PBE+U run on V₂CrRb₃O₈ (P3̄m1) finished: net spin moment = 0.00 μB/atom
PBE0+D3(BJ)-ATM run on HfPdSi (Pnma) finished: computed E_gap = 0.00 eV
PET-OMat-S (machine-learned potential) run on CdCu2O3 (P3m1) finished: polycrystalline shear modulus in the Voigt-Reuss-Hill approximation = 14.93 GPa, E_VRH = 42.86 GPa, single-crystal elastic constant C11 = 142.9 GPa, single-crystal elastic constant C12 = 95.28 GPa, single-crystal elastic constant C13 = 85.17 GPa, single-crystal elastic constant C33 = 176.0 GPa
PBE run on alpha-PbO2-type germania finished: volume per atom = 9.5 Å^3/atom [experimental value: GeO2 (P42/mnm): volume = 9.26 Å³/atom (diffraction)]
PBE run on MgPb₄Se₃Te₂ (R3m) finished: volume per atom = 30.2 Å^3/atom
PET-OMat-S (machine-learned potential) run on AgInAsCl (I212121) (remark: without LO-TO splitting) finished: highest-frequency Γ mode without LO–TO splitting = 239 cm⁻¹
SCAN run on SnAuLi₂ (F4̄3m), at p = 6 GPa finished: volume per atom = 15.3 Å^3/atom [experimental value: SnAuLi2 (F-43m) at ambient pressure: volume = 16.68 Å³/atom (diffraction)]
EAM (force field) run on AlPtCo₂ (Pmmm), +1.6% (100) biaxial strain finished: volume per atom = 13.4 Å^3/atom
PBE+D3(BJ) run on CdI2-type hafnium disulfide finished: a = 3.605 Å, length of lattice vector c = 5.747 Å, ρ_calc = 6.229 g/cc, average distance from each atom to its closest neighbor = 2.541 Å, shortest interatomic distance involving Hf = 2.541 Å [experimental value: a = 3.64 Å (hexagonal), density = 6.03 g/cm³]
WC run on TiSiC₂ (P6₃mc), +1.6% (112̄0) biaxial strain finished: hole conductivity effective mass (directional harmonic mean) = 1.476 m₀
PBE run on alpha-tellurium dioxide (P4₁2₁2) finished: a = 4.976 Å, length of lattice vector c = 7.628 Å, ρ_calc = 5.612 g/cc [experimental value: a = 4.812, c = 7.616 Å (diffraction), density = 6 g/cm³ (paratellurite, 293 K)]
r²SCAN+SOC run on GaSe, sheet finished: electron affinity (EA) = 3.60 eV
rev-vdW-DF2 run on β-tetraphosphorus pentasulfide, at p = 3 GPa finished: volume per atom = 19.8 Å^3/atom [experimental value: P4S5 (P21/m) at ambient pressure: volume = 23.20 Å³/atom (diffraction)]
SCAN run on ordered In₀.₇₅Ga₀.₂₅P (P4̄3m) finished: enthalpy of formation = -0.35 eV/atom
PBEsol run on PtReSe4 (P3m1) finished: computed E_gap = 0.00 eV
r²SCAN run on AlIn₂P₂As (P3m1) finished: hole conductivity effective mass (directional harmonic mean) = 0.195 m₀, polycrystalline shear modulus in the Voigt-Reuss-Hill approximation = 36.46 GPa, E_VRH = 93.31 GPa, single-crystal elastic constant C11 = 125.2 GPa, single-crystal elastic constant C12 = 45.14 GPa
LDA run on Au₃As (Pm3̄m) (remark: doubtful) finished: mean carrier speed at the Fermi energy = 8.626 10⁵ m/s
PBE run on PtMoS₄, two-dimensional structure finished: near-Fermi-level density of states (DOS, window half-width ≈ 0.2 eV) = 0.730 states/eV per atom
PBEsol run on SrC2N2S2 (C2/c), -2% biaxial strain in the (001) plane finished: hole conductivity effective mass (directional harmonic mean) = 1.786 m₀, E_strain = 2.927 meV atom⁻¹, mean in-plane stress (negative in compression) = -1.179 GPa
PW91 run on AlCuTi₂ (Pmmm), shear strain of +1.5% between the [001] and [100] directions finished: near-Fermi-level density of states (DOS, window half-width ≈ 0.2 eV) = 1.013 states/eV per atom
r²SCAN run on ordered Hf₀.₅Zr₀.₅O₂ (Pc), -0.5% (001) biaxial strain finished: hole conductivity effective mass (directional harmonic mean) = 1.930 m₀, E_strain = 0.945 meV atom⁻¹, mean in-plane stress (negative in compression) = -2.400 GPa
HSE06 run on ordered PbS₀.₈₇₅Se₀.₁₂₅ (P2/m), +1.5% (001) biaxial strain finished: computed E_gap = 0.76 eV
PBE run on AlBi₂ScO₆ (R3) finished: polycrystalline shear modulus in the Voigt-Reuss-Hill approximation = 51.80 GPa, E_VRH = 138.3 GPa, single-crystal elastic constant C11 = 250.6 GPa, single-crystal elastic constant C12 = 132.7 GPa, single-crystal elastic constant C13 = 97.69 GPa
MACE-MPA-0 (machine-learned potential) run on HfTiO4 (P-4m2), at 5 GPa finished: volume per atom = 10.4 Å^3/atom
r²SCANh run on Cd₅S₂Se₂Te (I4̄m2), (100) in-plane biaxial strain of +1.5%, no out-of-plane cell relaxation finished: computed direct gap E_g,dir = 1.353 eV
PBEsol run on GeSi₂ (Cm) finished: volume per atom = 21.0 Å^3/atom
PBEsol run on NbTaAsP (Imm2), -3% (010) biaxial strain finished: volume per atom = 15.8 Å^3/atom
MACE-MPA-0 (machine-learned potential) run on ordered Mg₀.₇₅Zn₀.₂₅O (Cmmm), -1% (001) biaxial strain finished: volume per atom = 9.6 Å^3/atom
PBEsol run on ordered Sc₀.₅In₀.₅N (R3̄m), +2% (101̄0) biaxial strain finished: a = 3.240 Å, length of lattice vector c = 15.88 Å, ρ_calc = 6.380 g/cc, average distance from each atom to its closest neighbor = 2.250 Å, shortest N nearest-neighbour distance = 2.233 Å, largest N–ligand distance in the first coordination shell = 2.365 Å
SevenNet-l3i5 (machine-learned potential) run on moganite (SiO2) (C2/c) finished: enthalpy of formation = -2.79 eV/atom [experimental value: SiO2 (α-quartz): formation enthalpy = -910.7 kJ/mol (298 K, assessed for consistency with phase equilibria)]
r²SCAN run on PtZn (R-3m) finished: volume per atom = 14.6 Å^3/atom [experimental value: PtZn (P4/mmm): volume = 14.40 Å³/atom (diffraction)]
PBEsol run on α-bismuth, -1% (0001) biaxial strain finished: volume per atom = 34.2 Å^3/atom [experimental value: unstrained Bi (R-3m): volume = 35.38 Å³/atom (diffraction)]